Calculated properties

Crystal & Symmetry & Case & experimental value & Method & Remark & Result \\
\hline
monoclinic HfSSe & P2/m, No. 10 & +0.5% axial strain in the [001] direction & - & PET-OMat-S+D3(BJ) (machine-learned potential) & without LO-TO splitting & top zone-centre optical mode 315 cm⁻¹ \\
GeSiCSn & P3m1 & - & - & DFT-PBEsol & - & average DOS within approximately ±0.4 eV of the Fermi level 0.203 states/eV per atom \\
monoclinic YGaAl$_{2}$N$_{4}$ & C2/m, No. 12 & - & - & DFT-PBEsol & - & low-frequency dielectric constant 65.4 \\
AgCuSn2 & P-6m2 & - & - & DFT-PBE & without LO-TO splitting & top zone-centre optical mode 199 cm⁻¹ \\
Ga3Al3P5Sb & P3m1 & - & - & PET-OMat-S (machine-learned potential) & - & C44 35.21 GPa \\
rhombohedral CsTe$_{2}$O$_{6}$ & R$\bar{3}$m, No. 166 & -1% equibiaxial strain in (11$\bar{2}$0) & unstrained CsTe2O6 (R-3m): volume = 15.55 Å³/atom (298 K, diffraction) & DFT-PBEsol & doubtful: the cells may differ in a second way, such as a distortion that only some of them made, so their differences needn't come from the stated change & atomic volume 15.7 Å³/atom \\
monoclinic Cr$_{4}$OF$_{11}$ & C2, No. 5 & - & - & PBE+U & - & maximum site-projected spin moment 2.910 μB \\
trigonal YLuO$_{3}$ & P$\bar{3}$m1, No. 164 & +1% equibiaxial strain in (0001) & - & DFT-PBEsol & - & ΔE vs. the undeformed cell 2.271 meV/atom; average in-plane normal stress (+ tensile, − compressive) 2.983 GPa \\
tetragonal Ba$_{3}$CrTaO$_{7}$ & I4mm, No. 107 & - & - & PBE+U & - & magnetic moment per atom 0.00 μB/atom \\
orthorhombic HfZr$_{2}$SnO$_{8}$ & Amm2, No. 38 & - & - & mBJ & doubtful & harmonic mean of the directional hole effective masses 1.905 m_e \\
tetragonal In$_{3}$MnF$_{6}$ & P4/mnc, No. 128 & - & - & DFT (r2SCAN) & - & magnetic moment per atom 0.40 μB/atom \\
CoNiSi4 & R-3m & +2% biaxial strain in the (0001) plane & - & DFT (LDA) & - & average DOS within approximately ±0.2 eV of the Fermi level 0.199 states/eV per atom; ΔE vs. the undeformed cell 11.57 meV/atom; average in-plane normal stress (+ tensile, − compressive) 7.173 GPa \\
Bi4AsO4Br & C2/m & -3% uniaxial strain along [100], other dimensions held & - & DFT-PBE & - & ΔE vs. the undeformed cell 6.260 meV/atom; uniaxial tensile stress (negative in compression) -3.305 GPa \\
trigonal Cr$_{3}$PtSeTe$_{3}$ & P3m1, No. 156 & - & - & revTPSS & - & average DOS within approximately ±0.2 eV of the Fermi level 0.527 states/eV per atom; spin polarisation near the Fermi level 49.56 %; maximum site-projected spin moment 3.440 μB \\
trigonal MgCd$_{2}$Zn$_{3}$O$_{6}$ & P3m1, No. 156 & - & - & MACE-MPA-0 (machine-learned potential) & without LO-TO splitting & top zone-centre optical mode 548 cm⁻¹ \\
tetragonal ordered Zr$_{0.25}$Ti$_{0.75}$O$_{2}$ & P$\bar{4}$m2, No. 115 & -0.75% axial strain in the [110] direction & - & GFN1-xTB (tight binding) & - & atomic volume 10.9 Å³/atom \\
tetragonal copper scandium oxide & P4/mmm, No. 123 & - & - & DFT-PBEsol & - & mass density 5.670 g/cm3; avg. NN distance r$_{NN}$ 2.028 angstrom; lattice parameter a 3.826 angstrom; unit-cell edge length c 2.811 angstrom \\
orthorhombic VTa$_{2}$NbO$_{8}$ & Cmm2, No. 35 & +1% equibiaxial strain in (001) & - & DFT-PBEsol & - & maximum first-shell O–neighbour separation r$_{max}$ 2.106 angstrom; strain perpendicular to the (001) plane -1.018 % \\
half-Heusler titanium cobalt antimonide & - & -1.2% axial strain in the [110] direction & - & PBE0 & - & calculated band gap 2.11 eV \\
tetragonal HfNbCN & P4/mmm, No. 123 & +0.5% equibiaxial strain in (001) & - & DFT-PBEsol & - & strain perpendicular to the (001) plane -0.213 % \\
tetragonal Ni$_{2}$Cu$_{3}$Al$_{3}$ & P4mm, No. 99 & 10 GPa & - & DFT-PBEsol & - & atomic volume 11.5 Å³/atom \\
cubic antiperovskite Ti₃TlN & - & - & - & DFT-PBEsol & - & atomic volume 14.4 Å³/atom \\
trigonal CoIr$_{3}$Ni$_{2}$Si$_{3}$ & P3m1, No. 156 & - & - & DFT (LDA) & - & magnetic moment per atom 0.13 μB/atom \\
ordered Hf$_{0.5}$Zr$_{0.5}$S$_{2}$ & - & freestanding sheet & - & DFT-PBEsol & - & harmonic mean of the directional hole effective masses 0.240 m_e \\
rhombohedral ordered Ta$_{0.5}$Nb$_{0.5}$Co$_{2}$ & R$\bar{3}$m, No. 166 & NM calculation & - & DFT (r2SCAN) & - & average DOS within approximately ±0.4 eV of the Fermi level 1.377 states/eV per atom \\
hexagonal In$_{2}$PI & P$\bar{6}$m2, No. 187 & - & - & rev-vdW-DF2 & - & mass density 4.352 g/cm3; avg. NN distance r$_{NN}$ 2.822 angstrom; lattice parameter a 4.207 angstrom; unit-cell edge length c 19.29 angstrom; ⟨d$_{NN}$⟩ (I site, 3-fold coordination) 3.142 angstrom \\
TaRuCN & P3m1 & - & - & DFT (r2SCAN) & - & atomic volume 10.9 Å³/atom \\
trigonal In$_{2}$Ga$_{4}$NSb$_{5}$ & P3m1, No. 156 & - & - & DFT-PBEsol & - & calculated band gap 0.00 eV \\
Pb3CGe2 & I-4m2 & - & - & PET-OMat-S (machine-learned potential) & without LO-TO splitting & top zone-centre optical mode 386 cm⁻¹ \\
orthorhombic cobalt monoboride & Cmcm, No. 63 & +2.4% axial strain in the [100] direction & - & DFT-PBE & - & DOS(E$_{F}$) 0.369 states/eV per atom; mean Fermi velocity ⟨v$_{F}$⟩ 3.053 10⁵ m/s; ΔE vs. the undeformed cell 3.661 meV/atom; uniaxial tensile stress (negative in compression) 6.270 GPa \\
MoSeTe & P-6m2 & +3.6% shear strain between [11-20] and [1-100] & - & GW (G₀W₀@PBE) & - & calculated lowest direct bandgap 0.888 eV \\
fluorite-type PtSn$_{2}$ & - & - & - & DFT (LDA) & - & average DOS within approximately ±0.2 eV of the Fermi level 0.341 states/eV per atom; mean Fermi velocity ⟨v$_{F}$⟩ 8.901 10⁵ m/s \\